Calculated properties

Task: estimate the PET-OMat-S (machine-learned potential) result for Ga5AlN6 in #146 (remark: without LO-TO splitting).
Answer: top zone-centre optical mode 672 cm-1

Q: What does GGA-PBEsol give for cubic double perovskite barium zinc tungstate (+2.4% [110] uniaxial strain) (remark: without LO-TO splitting)?
A: The top zone-centre optical mode is 804 cm-1.
Experimentally, unstrained Ba2ZnWO6 (Fm-3m) has a highest zone-centre phonon of 822 cm⁻¹ (powder, Raman).

Q: What does rev-vdW-DF2 give for BN in Fmm2 (-3% uniaxial strain along [010]) (remark: without LO-TO splitting)?
A: The top zone-centre optical mode is 1347 cm-1.
Experiment gives unstrained BN (hexagonal, AA' stacking, P63/mmc) a highest zone-centre phonon of 1366 cm⁻¹ (Raman spectroscopy).

Task: estimate the MACE-MPA-0 (machine-learned potential) result for NbV in #65 (-1.2% (010) biaxial strain) (remark: without LO-TO splitting).
Answer: top zone-centre optical mode 201 cm-1

Task: estimate the PET-OMat-S (machine-learned potential) result for Ta2MoIn in #225 (remark: without LO-TO splitting).
Answer: top zone-centre optical mode 192 cm-1

Q: What does GGA-PBEsol give for In2CS in R3m (remark: without LO-TO splitting)?
A: The top zone-centre optical mode is 528 cm-1.

Q: What does PET-OMat-S (machine-learned potential) give for Fe5Co3Mn2 in #123 (remark: without LO-TO splitting)?
A: The top zone-centre optical mode is 281 cm-1.

Task: estimate the PET-OMAD-S (machine-learned potential) result for ordered InP0.5As0.5 in #160 (remark: without LO-TO splitting).
Answer: top zone-centre optical mode 304 cm-1

Task: estimate the PET-MAD-S 1.6 (machine-learned potential) result for RuNbN2 in P4/mmm (at 6 GPa) (remark: without LO-TO splitting).
Answer: top zone-centre optical mode 440 cm-1

Task: estimate the EAM (force field) result for hcp Au in P63/mmc (+1.6% biaxial strain in the (11-20) plane) (remark: without LO-TO splitting).
Answer: top zone-centre optical mode 117 cm-1

Q: What does MACE-MPA-0 (machine-learned potential) give for Ba3Fe2O5S in #123 (remark: without LO-TO splitting)?
A: The top zone-centre optical mode is 622 cm-1.

Task: estimate the PET-OMat-S (machine-learned potential) result for PbSi7 in #160 (remark: without LO-TO splitting).
Answer: top zone-centre optical mode 482 cm-1

Q: What does GGA-PBEsol give for WMo2C3 in P-6m2 (at 6 GPa) (remark: without LO-TO splitting)?
A: The top zone-centre optical mode is 742 cm-1.

Task: estimate the PET-OMat-S (machine-learned potential) result for CoNiSi4 in P4/mmm (+2% uniaxial strain along [001]) (remark: without LO-TO splitting).
Answer: top zone-centre optical mode 379 cm-1

Q: What does MACE-MPA-0 (machine-learned potential) give for HfMoN2 in #164 (remark: without LO-TO splitting)?
A: The top zone-centre optical mode is 471 cm-1.

Task: estimate the EAM (force field) result for Fe2PtNi9 in P4/mmm (remark: without LO-TO splitting).
Answer: top zone-centre optical mode 309 cm-1

Task: estimate the optB88-vdW result for wurtzite MgTe in P63mc (+0.75% biaxial strain in the (0001) plane) (remark: without LO-TO splitting).
Answer: top zone-centre optical mode 255 cm-1

Q: What does DFT-LDA give for lead titanate in #99 (remark: without LO-TO splitting)?
A: The top zone-centre optical mode is 615 cm-1.
As measured, PbTiO3 (P4mm) has a highest zone-centre phonon of 626.8 cm⁻¹ (tetragonal perovskite, ceramic, 300 K, unpolarised Raman).

Task: estimate the SevenNet-l3i5 (machine-learned potential) result for Pb2TiSnO6 in #25 (remark: without LO-TO splitting).
Answer: top zone-centre optical mode 669 cm-1

Q: What does EAM (force field) give for AgAl in #187 (+2.4% (0001) biaxial strain) (remark: doubtful: it relaxed to a cell whose proportions differ from the given one's by over 8%; without LO-TO splitting)?
A: The top zone-centre optical mode is 242 cm-1.

Task: estimate the GGA-PBE result for W2MoSi6 in #21 (+3% biaxial strain parallel to (001), zero out-of-plane strain) (remark: without LO-TO splitting).
Answer: top zone-centre optical mode 389 cm-1

Task: estimate the PET-OMAD-S (machine-learned potential) result for LiO in P42/mmc (remark: without LO-TO splitting).
Answer: top zone-centre optical mode 627 cm-1
In the lab, LiO (P63/mmc) shows a highest zone-centre phonon of 790 cm⁻¹ (powder, Raman).

Q: What does GGA-PBEsol give for Zr2CN in #166 (remark: without LO-TO splitting)?
A: The top zone-centre optical mode is 632 cm-1.

Q: What does GGA-PBEsol give for BiGaPAs in #156 (remark: without LO-TO splitting)?
A: The top zone-centre optical mode is 351 cm-1.

Q: What does GGA-PBEsol give for a 2D sheet of niobium diselenide (strained -2.4% along both in-plane axes) (remark: without LO-TO splitting)?
A: The top zone-centre optical mode is 311 cm-1.

Task: estimate the SevenNet-0 (machine-learned potential) result for BaAlGaO3Cl2 in #190 (remark: without LO-TO splitting).
Answer: top zone-centre optical mode 785 cm-1

Q: What does DFT-LDA give for gallium arsenide (+0.75% (110) biaxial strain) (remark: without LO-TO splitting)?
A: The top zone-centre optical mode is 270 cm-1.
In the lab, unstrained GaAs (F-43m) shows a highest zone-centre phonon of 267.5 cm⁻¹ (zone-centre TO phonon).

Task: estimate the SevenNet-0 (machine-learned potential) result for Pb2RuGeO6 in #87 (remark: without LO-TO splitting).
Answer: top zone-centre optical mode 683 cm-1

Task: estimate the GGA-PBEsol result for titanium carbide in #186 (constrained to the SnC lattice) (remark: without LO-TO splitting).
Answer: top zone-centre optical mode 495 cm-1

Task: estimate the DFT-LDA result for InAlO3 in #160 (remark: without LO-TO splitting).
Answer: top zone-centre optical mode 670 cm-1

Q: What does r²SCAN give for a sheet of BiSbI6 (remark: without LO-TO splitting)?
A: The top zone-centre optical mode is 164 cm-1.

Q: What does PET-OMat-S (machine-learned potential) give for Nb3Al5 in #47 (remark: without LO-TO splitting)?
A: The top zone-centre optical mode is 352 cm-1.